Computed values

Q: What does r²SCAN give for Ga3AsSb2 [Imm2]?
A: The atomic volume is 27 Å3/atom.

Task: estimate the PBEsol result for Ga3AlP4 [Amm2] (at 1.5 GPa).
Answer: unit cell dimension a 3.831 Å, cell parameter along the b axis 7.661 Å, lattice constant c 10.83 Å, mass density 3.764 g cm⁻³ and average nearest-neighbor distance 2.344 Å

Task: estimate the PBE0 result for AgCu$_3$O$_2$ [R$\bar{3}$m].
Answer: computed electronic band gap 2.6 eV

Q: What does PBEsol give for PdAu [R$\bar{3}$m] (+2.25% biaxial strain in the (10-10) plane)?
A: The out-of-plane strain normal to (10$\bar{1}$0) is -2.435 %.

Task: estimate the LDA result for AlGaO$_3$ [R$\bar{3}$] (-1.5% biaxial strain in the (0001) plane).
Answer: effective mass of electrons 0.34 m_e

Task: estimate the rev-vdW-DF2 result for Pt$_3$SeS$_5$ [P3m1] (-1.5% biaxial strain in the (0001) plane).
Answer: ΔE vs. the undeformed cell 5.094 meV/atom and avg. in-plane stress (+ = tension) -2.925 GPa

Q: What does PBEsol give for Cu2ZnSnS4 [I-4] (-2.4% biaxial strain in the (001) plane)?
A: The atomic volume is 19 Å3/atom.
In experiments on unstrained Cu2ZnSnS4 (I-4), the volume is 20.02 Å³/atom (293 K, diffraction).

Task: estimate the PBEsol result for Zn$_3$PAs [Cmme].
Answer: atomic volume 19 Å3/atom

Task: estimate the r²SCAN+rVV10 result for Mn$_4$N [Pm$\bar{3}$m] (remark: doubtful).
Answer: isotropic aggregate V$_P$ 5.519 km s⁻¹, S-wave velocity of the polycrystalline material 3.054 km s⁻¹ and θ$_D$ from the mean sound velocity 436.7 K

Task: estimate the MACE-MPA-0 (machine-learned potential) result for MgCd$_2$Te$_3$ [Immm].
Answer: atomic volume 28 Å3/atom

Task: estimate the LDA result for Fe3NiO4 [Pmmm] (-2% biaxial strain in the (001) plane) (remark: doubtful).
Answer: average DOS within approximately ±0.2 eV of the Fermi level 0.892 states/eV per atom and spin polarisation near the Fermi level -52.93 %

Q: What does PBE+D3(BJ) give for PbGeCS [P3m1] (-1.5% biaxial strain in the (0001) plane)?
A: The atomic volume is 20 Å3/atom.